DFT results

According to r2SCAN, In2GaAlS6 in P-6m2 (external pressure of 1.5 GPa) has a mean atomic volume of 20.6 Å³ per atom. According to r2SCAN, TiVCN in R3m has a mean atomic volume of 9.3 Å³ per atom. At the PBEsol level, cubic SrHfO3 shows a mean atomic volume of 13.7 Å³ per atom. In the lab, Te (P3221) shows a volume of 33.99 Å³/atom (diffraction). At the PBE level, trigonal Te in P3221 shows a mean atomic volume of 35.1 Å³ per atom. According to SevenNet-0 (machine-learned potential), Mg3CdZn2S6 in Pm has a mean atomic volume of 22.6 Å³ per atom. At the WC level, SnGe in P63mc shows a mean atomic volume of 29.2 Å³ per atom. At the MACE-MPA-0+D3(BJ) (machine-learned potential) level, MoWSe4 in P-3m1 (+1.2% uniaxial deformation along [11-20]) shows a mean atomic volume of 20.6 Å³ per atom. At the PBE level, La2WS6 in R-3 (external pressure of 4.5 GPa) shows a mean atomic volume of 20.8 Å³ per atom. At the PBE level, Co3Pd5Ni2 in P3m1 (at 5 GPa) shows a mean atomic volume of 13.0 Å³ per atom. When LiAg (Pm-3m) is measured, the volume is 15.90 Å³/atom (diffraction). According to PET-OMat-S (machine-learned potential), CsCl-type LiAg in Pm-3m has a mean atomic volume of 16.1 Å³ per atom. At the vdW-DF-cx level, MnZrO2Br2 in Pmm2 shows a mean atomic volume of 20.4 Å³ per atom. At the LDA level, Ti2CN in P4/mmm shows a mean atomic volume of 9.4 Å³ per atom. In experiments on FeB (Pnma), the volume is 8.23 Å³/atom (300 K, diffraction). At the MACE-MPA-0 (machine-learned potential) level, B27 FeB shows a mean atomic volume of 7.8 Å³ per atom. In experiments on unstrained CoFe (Pm-3m), the volume is 11.66 Å³/atom (diffraction). According to MEAM (force field), alpha′-CoFe (+0.8% uniaxial deformation along [001]) has a mean atomic volume of 11.7 Å³ per atom. At the SCAN level, BaAlSiH in P3m1 (-2.4% (0001) biaxial strain) shows a mean atomic volume of 20.6 Å³ per atom. According to MACE-MPA-0 (machine-learned potential), TiMoCo4 in R-3m has a mean atomic volume of 12.4 Å³ per atom. In the lab, CoB (Pnma) shows a volume of 7.86 Å³/atom (diffraction). According to rev-vdW-DF2, CoB in Cmcm has a mean atomic volume of 7.8 Å³ per atom. According to PBE+D3(BJ), WReS3Se in Cm has a mean atomic volume of 17.7 Å³ per atom. According to PBE, CoZrP2 in P4/nmm has a mean atomic volume of 14.4 Å³ per atom. Experimentally, CuAlSe2 (I-42d) has a volume of 21.54 Å³/atom (diffraction). At the WC level, chalcopyrite CuAlSe2 in I-42d shows a mean atomic volume of 22.0 Å³ per atom. In experiments on TiO2 (Pbca), the volume is 10.72 Å³/atom (diffraction). According to PET-MAD-S 1.6 (machine-learned potential), brookite TiO2 in Pbca has a mean atomic volume of 10.7 Å³ per atom. At the LDA level, Sc2AlIn3N6 in C2/m shows a mean atomic volume of 11.2 Å³ per atom. At the WC level, Sc5Ga2N7 in R-3m shows a mean atomic volume of 10.8 Å³ per atom. In the lab, RuO2 (P42/mnm) shows a volume of 10.45 Å³/atom (diffraction). At the r2SCAN level, RuO2 in Pa-3 shows a mean atomic volume of 9.5 Å³ per atom. According to rigid-ion Morse (force field), Ba2SrZr3O9 in Pmm2 (remark: doubtful) has a mean atomic volume of 14.6 Å³ per atom. At the PET-OMat-S (machine-learned potential) level, Sc2AlN3 in Immm shows a mean atomic volume of 10.6 Å³ per atom. At the PBEsol level, NbTa2MoC4 in Cmm2 shows a mean atomic volume of 11.1 Å³ per atom. According to MACE-MPA-0+D3(BJ) (machine-learned potential), ZnScAlSe4 in R3m (external pressure of 4 GPa) has a mean atomic volume of 22.1 Å³ per atom. At the SevenNet-l3i5 (machine-learned potential) level, Mg3ZnO4 in Pm-3m shows a mean atomic volume of 9.8 Å³ per atom. According to GFN1-xTB (tight binding), SiGe in R-3m has a mean atomic volume of 23.2 Å³ per atom. According to PBE, Cu2InAlO4 in P-3m1 has a mean atomic volume of 12.2 Å³ per atom. According to r2SCAN, HfTi3Si8 in Amm2 has a mean atomic volume of 14.7 Å³ per atom.